Computed values

| formula | space group | case | functional | cell volume per atom [Å^3/atom] | measured |
|---|---|---|---|---|---|
| YAgCs2Cl6 | Fm-3m | - | PBE | 32 | - |
| Cd2SnSiO6 | R3 | - | MACE-MPA-0 (machine-learned potential) | 12 | - |
| CaTiO3 (calcium titanate) | Amm2 | - | AM05 | 12 | CaTiO3 (Pnma): volume = 11.18 Å³/atom (298 K, diffraction) |
| In2NAs | Pmn21 | +3.6% biaxial strain in the (001) plane | PW91 | 23 | - |
| Pt2Mn3Si | I-42d | - | PBE | 15 | - |
| cubic strontium hafnate | Pm-3m | - | PBEsol | 14 | - |
| Sc2AlRuO6 | R3 | - | SevenNet-0 (machine-learned potential) | 11 | - |
| TaAs (tantalum arsenide) | I41md | -1.5% biaxial strain in the (001) plane | LDA | 17 | - |
| Bi2SeTe2 | R-3m | - | PBE+D3(BJ) | 32 | - |
| ScInH2F2 | R3m | - | vdW-DF-cx | 16 | - |
| K3NaCrCl6 | R-3m | - | PBEsol | 28 | - |
| C15 Al2Sc | - | at 3 GPa | PET-OMat-S (machine-learned potential) | 18 | - |
| D03 Ni3Sb | - | - | PBE | 13 | Ni3Sb (Pmmn): volume = 13.02 Å³/atom (diffraction) |
| Sn2SbI | P3m1 | - | PBEsol+D3(BJ) | 36 | - |
| La2InAl2Sb | Imm2 | -3% biaxial strain in the (001) plane | PET-OMat-S (machine-learned potential) | 26 | - |
| ordered Hf0.125Ti0.875Si | Pm | - | MACE-MPA-0 (machine-learned potential) | 15 | - |